Li2Fe5Si5O16 (P1) | r2SCAN+U | computed smallest direct gap: 2.12 eV
orthorhombic CoB (Pnma, No. 62) | r2SCAN | net magnetic moment μ: 0.0 Bohr magnetons per atom
high-BaSi2O5 | r2SCAN | formation energy: -3.2 eV per atom [measured: BaSi2O5 (Pnma): formation enthalpy -609 kcal/mol (298 K)]
monoclinic RuAsSe (P21/c, No. 14) | r2SCAN | D_calc: 7.99 g/cm3 | energy above the lowest-energy combination of other phases: 59 meV/atom | cohesive energy of the solid: 4.38 eV per atom [measured: density 8.11 g/cm³ (arsenopyrite type, 298 K, X-ray density)]
pyrophanite (MnTiO3) (R-3, No. 148) | G0W0@HSE06 | minimum direct quasiparticle gap within a single spin channel (G_0W_0, HSE06 starting point): 4.25 eV | spin splitting of the conduction band edge (HSE06+G0W0): 0.00 eV | G0W0 quasiparticle band gap with an HSE06 starting point: 4.19 eV | splitting between majority- and minority-spin valence band edges in HSE06-based G0W0: 0.00 eV
NaLiV2O6 (C2/c), (021) surface | r2SCAN | surface energy per unit area: 0.5 J m-2
hexagonal Y2Si3O9 (P63/mcm, No. 193) | r2SCAN+rVV10 | D_calc: 3.64 g/cm3 | energy above the lowest-energy combination of other phases: 51 meV/atom | cohesive energy of the solid: 6.86 eV per atom
Fe6CoSi (R3m), double counting: fixed, bands: r2scan, kelvin: 600 | r2SCAN+DMFT at 600 K with a fixed double counting | magnetic-ion share of the DMFT DOS at the gap edge where that share is smaller (0 if gapless or if a wide band sets the gap): 0.00 % | DMFT average long-lived local moment per Fe atom: 1.64 Bohr magnetons
orthorhombic Sc2TeS2 (Immm, No. 71) | r2SCAN | D_calc: 3.71 g/cm3 | energy above the lowest-energy combination of other phases: 20 meV/atom | cohesive energy of the solid: 5.17 eV per atom
InTeS (P21/c) | r2SCAN+rVV10 | modulus of rigidity: 18 GPa | modulus of elasticity: 45 GPa
monoclinic Ca2PdGa3 (Cm, No. 8) | r2SCAN, harmonic | r2SCAN-calculated lowest optical vibrational frequency at Γ (minus sign for imaginary modes): 97 cm-1 | maximum Γ-point phonon frequency ω_max (r²SCAN, no non-analytic term correction): 210 cm-1 | lowest r2SCAN phonon frequency at zone-boundary points q = G/2 (negative if imaginary): 62 cm-1 | r²SCAN minimum phonon frequency (negative if imaginary, otherwise set to 0): 0 cm-1 | max. phonon freq. (r2SCAN): 227 cm-1 | r²SCAN mean phonon frequency: 141 cm-1
MnFeAl (P63/mmc) | r2SCAN | net magnetic moment μ: 2.0 Bohr magnetons per atom
orthorhombic BaZrTe3 (Pnma, No. 62) | r2SCAN | D_calc: 5.91 g/cm3 | energy above the lowest-energy combination of other phases: 11 meV/atom | cohesive energy of the solid: 4.38 eV per atom
trigonal SrZrTeO6 (P312, No. 149) | r2SCAN | volume per atom: 15 Å³ per atom
monoclinic LaSnF7 (P21/c, No. 14) | r2SCAN | K0: 39 GPa
V3GeC (Cmcm) | r2SCAN | net magnetic moment μ: 0.0 Bohr magnetons per atom
monoclinic LaMo2O6 (P21, No. 4) | r2SCAN+U | volume per atom: 14 Å³ per atom
Zr5H8 (I4/m) | r2SCAN | net magnetic moment μ: 0.0 Bohr magnetons per atom
monoclinic Zn2Ge2Sb3P (C2, No. 5) | r2SCAN | net magnetic moment μ: 0.0 Bohr magnetons per atom
orthorhombic BaAl4S7 (Pmn21, No. 31) | r2SCAN+rVV10 | formation energy: -1.5 eV per atom
(010) orthorhombic BeAl2SiN4 surface (Pmn21, No. 31) | r2SCAN | surface energy per unit area: 2.4 J m-2
sphalerite ZnTe | r2SCAN+rVV10 | D_calc: 5.70 g/cm3 | energy above the lowest-energy combination of other phases: -363 meV/atom | cohesive energy of the solid: 2.63 eV per atom [measured: density 5.636 g/cm³ (cubic, single crystal, 298 K), cohesive energy 2.28 eV per atom (heats of formation)]
tetragonal PbLa2O2 (I4/mmm, No. 139) | r2SCAN | formation energy: -2.8 eV per atom
monoclinic K2Sn2S5 (C2/c, No. 15) | r2SCAN+rVV10 | K0: 31 GPa
orthorhombic Cu2MgO3 (Pmmn, No. 59), compare: mixture | PBEsol | GGA-PBEsol atomic volume: 9.96 Å³ per atom | E_form at the PBEsol level: -1.281 eV per atom | maximum local magnetic moment (PBEsol): 0.33 Bohr magnetons [measured: volume 9.94 Å³/atom (diffraction)]
CeOs2B2 (Fddd) | r2SCAN (remark: the magnetic order is undecided) | maximum on-site magnetic moment: 0.54 Bohr magnetons | spontaneous magnetization: 0.07 T | modulus of the electron spin polarization P(EF): 66 % | energy by which FM order is favored over the best competing order: 1 meV per magnetic atom
orthorhombic La4CoO8 (Cmmm, No. 65) | r2SCAN+U (remark: the magnetic order is undecided) | maximum on-site magnetic moment: 0.94 Bohr magnetons | spontaneous magnetization: 0.06 T | energy by which FM order is favored over the best competing order: 0.0 meV per magnetic atom
hexagonal LaZrTa3O11 (P6322, No. 182) | r2SCAN | net magnetic moment μ: 0.0 Bohr magnetons per atom
Cu2BeGeSe4 (I-4) | an optimally tuned hybrid (PBE-based) | optimally tuned αSR: 25.6 % | Wannier function spread (tuning orbital): 3.57 Å²
rhombohedral Pt3Pb2Se2 (R-3m, No. 166), ISPIN = 1 | r2SCAN+rVV10 | formation energy: -0.3 eV per atom
hexagonal Ti4AgC3 (P63/mmc, No. 194) | r2SCAN (remark: the magnetic order is undecided) | net magnetic moment μ: 0.0 Bohr magnetons per atom
Na2Zn2Si2O7 (C2221), (001) surface | r2SCAN | ionization potential (IP): 5.6 eV